Calculated properties

- VReFe4 [F-43m], -1% biaxial strain in the (001) plane: MACE-MPA-0 (machine-learned potential) average volume per atom 11.9 Å³ per atom
- Na2H2Te [C2/c]: mBJ (remark: doubtful) directional harmonic mean hole mass ⟨1/m_h*⟩⁻¹ 1.820 m_e
- Mg2Be2ZnTe5 [R3m], at 2 GPa: MACE-MPA-0 (machine-learned potential) average volume per atom 22.0 Å³ per atom
- C18H14O2Se2 [P-1], at 1 GPa: r2SCAN+D3(BJ) a-axis length 3.735 Å, cell length b 9.882 Å, cell parameter along the c axis 10.48 Å, ρ 1.958 g/cm^3, nearest-neighbor distance averaged over all atoms 1.173 Å, shortest center-to-vertex distance in the Se coordination polyhedron 1.866 Å
- ZrS [P-62m]: MS0 average volume per atom 19.9 Å³ per atom [experimental value: ZrS (P4/nmm): volume 19.88 Å³/atom (diffraction)]
- Ga4Te2SeS [R3m]: PET-OMAD-S+D3(BJ) (machine-learned potential) average volume per atom 24.6 Å³ per atom
- Cu2As2O2SSe [P4mm]: rev-vdW-DF2 average volume per atom 14.3 Å³ per atom
- Nb2MoNi [P4/mmm]: DFT (r2SCAN) density of electronic states g(E) within roughly 0.2 eV on either side of the Fermi level 0.927 states/eV per atom
- Mn3S2Te [P6_3mc]: SevenNet-l3i5 (machine-learned potential) average volume per atom 24.8 Å³ per atom
- α-Co [P6_3/mmc]: DFT-PBEsol density of electronic states g(E) within roughly 0.2 eV on either side of the Fermi level 0.851 states/eV per atom, spin polarisation in the vicinity of the Fermi level -62.50 %, maximum local spin moment 1.552 μB [experimental value: ordered moment 1.71 μB (powder, for Co)]
- GaVO4 [P2/c]: PET-OMAD-S (machine-learned potential) (remark: without LO-TO splitting) highest phonon wavenumber at q = 0 (without LO–TO splitting) 807 cm-1
- Nb2MoO8 [Cmm2], on the lattice of V2MoO8: SCAN (remark: doubtful) directional harmonic mean hole mass ⟨1/m_h*⟩⁻¹ 2.078 m_e